We ran HSE06@PBE on MgH4ZnO4 in P2/m and found that its calculated band gap is 5.06 eV.

We ran GGA-PBE on the (100) surface plane of InN4ScY2 in I4/mmm (7.2 Å thick film) and found that its electron affinity is 3.22 eV.

We ran GGA-PBEsol on sulfur at the selenium position (next to 3 Pt) in PdPtSe2Te2 in P3m1 (x_S = 25%) and found that its lattice constant a is 3.887 Å, its lattice constant c is 9.735 Å, its mean distance from the doped site to its 3 nearest neighbours is 2.505 Å and its change in volume per atom is -1.819 %.

When a neutral Cl vacancy (site 3 of 4) in Cs2SbCl6 in I41/amd (36-atom cell) is calculated with PBEsol+D3, the calculated widest gap near the Fermi level is 2.184 eV and the calculated gap between filled and empty levels is 0.000 eV.

We ran GGA-PBEsol on the (11-20) surface plane of AgAl6 in R-3 (7.5 Å thick film) and found that its density of states within about 0.2 eV of the Fermi level is 0.365 states/eV per atom.

When Y3InP4 in Pm-3m is calculated with LAK, the density of states within about 0.4 eV of the Fermi level is 0.143 states/eV per atom.

When Ta2GaC MAX phase in P63/mmc is calculated with GGA-PBEsol, the lattice constant a is 3.096 Å, the lattice constant c is 13.53 Å, the density is 13.12 g/cm³, the mean distance to the nearest neighbour is 2.326 Å and the shortest distance between two atoms is 2.168 Å. When it is measured, a = 3.104, c = 13.57 Å (cell quoted from ICSD 617926) and the density is 13.05 g/cm³ (theoretical density from lattice parameters).

We ran r²SCAN on a neutral N vacancy (next to 5 Ti and 1 Zr) in ZrTi2N3 in I4/mmm (30-atom cell) and found that its density of states within about 0.4 eV of the Fermi level is 0.426 states/eV per atom.

When the (001) surface plane of C54 Ge2Ti (8.7 Å thick film) is calculated with PET-OMat-S (machine-learned potential), the surface energy is 1.32 J/m2.

When AsNbSe8Tl6 in P-43m is calculated with optB86b-vdW, the volume is 30.0 Å³/atom.

When C40 CrSi2 in P6222 is calculated with HSE, the calculated band gap is 1.40 eV. Measurements on it find a band gap of 0.35 eV (C40, single crystal).

We ran GGA-PBEsol on the (100) surface plane of ordered Si1.5Ge0.5C in I-4m2 (4.9 Å thick film) and found that its work function is 5.01 eV.

When the (11-20) surface plane of AgAs2Co in P-3m1 (3.8 Å thick film) is calculated with DFT-LDA (remark: doubtful: it includes the strain energy of another functional's geometry), the surface energy is 0.79 J/m2.

When the (001) surface plane of rutile-type IrO2 (4.7 Å thick film) is calculated with GGA-PBE, the density of states within about 0.2 eV of the Fermi level is 1.068 states/eV per atom.

When spinel Al2CdS4 is calculated with DFT-LDA, the lattice constant a is 10.18 Å, the density is 3.709 g/cm³, the mean distance to the nearest neighbour is 2.417 Å and the mean distance from S to its 4 nearest neighbours is 2.421 Å. As measured, it has a = 10.24 Å (spinel, phase made at high pressure) and a density of 3.65 g/cm³ (spinel, metastable high-pressure phase, X-ray density).

We ran GGA-PBE on the (001) surface plane of Ga2Ge2O7 in C2/c (9.3 Å thick film) and found that its ionization potential is 7.35 eV.